DFT results

DyHg intermetallic (space group Pm-3m, No. 221) was studied in DFT-r2SCAN (remark: 4f levels left out), where its calculated bandgap equals 0.00 eV.
Within DFT-HSE06, Ca2ZnSiTe (space group R3m, No. 160) (spin polarization neglected) is found to have a calculated bandgap of 0.13 eV.
ThVO4Br (space group Cmcm, No. 63) was studied in DD-r2SCANH with spin-orbit coupling, where its calculated bandgap equals 3.65 eV.
Within DFT-HSE06, LiCuH2 (lithium copper hydride) (space group P-4m2, No. 115) is found to have a calculated bandgap of 1.41 eV.
2H-molybdenum(IV) telluride (space group P63/mmc, No. 194) was studied in DFT-HSE06, where its calculated bandgap equals 1.22 eV. In the lab, it shows a band gap of 1.0 eV (2H).
Within DFT-r2SCAN, K2Pt2Ge (potassium platinum germanide) (space group P-3m1, No. 164) is found to have a calculated bandgap of 0.00 eV.
zircon-type yttrium vanadate was studied in DFT-r2SCAN, where its calculated bandgap equals 3.34 eV. When it is measured, the band gap is 3.8 eV (zircon, single crystal, optical absorption and reflectance).
Within DFT-HSE06, SrY2Te4 (strontium yttrium telluride) (space group P2/m, No. 10) is found to have a calculated bandgap of 1.33 eV.
boron fluoride oxide (BOF) (space group Pca21, No. 29) was studied in QSGW, where its calculated bandgap equals 15.01 eV.
Within DFT-HSE06, GdRuBe2B2 (gadolinium ruthenium beryllium boride) (space group Pbam, No. 55) is found to have a calculated bandgap of 0.00 eV.
ZnBe3Se4 (zinc beryllium selenide) (space group I-42m, No. 121) was studied in DFT-HSE06, where its calculated bandgap equals 3.53 eV.
MgAlAsSe (space group Pmn21, No. 31) was studied in DFT-HSE06, where its calculated bandgap equals 2.47 eV.